* Ga3BP4 (P-4m2), P-4m2 order: DFT (r2SCAN) atomic volume 18 Å^3/atom
* ordered MgP0.5Sb1.5 (Cmc2_1): DFT (r2SCAN) computed minimum direct band gap 0.560 eV
* Sc2Mo2BC2 (P1): HSE03 atomic volume 13 Å^3/atom
* C16H10ZnN4O2 (P-1), +2.4% uniaxial strain along [100]: GAM (remark: doubtful) hole effective mass (harmonic mean over directions) 3.851 m_0
* Ba3SrTa2O9 (P63/m), +2.4% biaxial strain in the (0001) plane, other dimensions held: DFT (r2SCAN) electron band mass 1.22 m_0
* GaSe (I4/mmm): DFT (r2SCAN) ΔHf -0.4 eV/atom [experiment: GaSe (phase not stated): formation enthalpy = -161.2 kJ/mol]
* CaH2 (Fm-3m), +0.5% biaxial strain in the (001) plane: DFT (PBEsol) atomic volume 13 Å^3/atom [experiment: unstrained CaH2 (Pnma): volume = 11.98 Å³/atom (diffraction)]
* TiNi3Au2 (Cmmm): DFT (PBEsol) bulk modulus B 199 GPa
* YPd2Tl3 (P6/mmm): DFT (r2SCAN) mass density 11.13 g/cc, mean nearest-neighbour (NN) spacing 2.922 angstrom, unit-cell edge length a 5.926 angstrom, lattice constant c 4.490 angstrom, mean Tl-site bond distance (CN = 8) 2.893 angstrom
* ScZrTaO6 (P4_2nm), +0.75% shear strain between [001] and [110]: DFT (PBEsol) computed band gap 3.3 eV
* Sr2W3O8 (C2/m): DFT (PBEsol) atomic volume 13 Å^3/atom
* Pt2AgNiSi4 (Pm): DFT (r2SCAN) D(E) averaged from about 0.2 eV below to about 0.2 eV above EF 0.306 states/eV per atom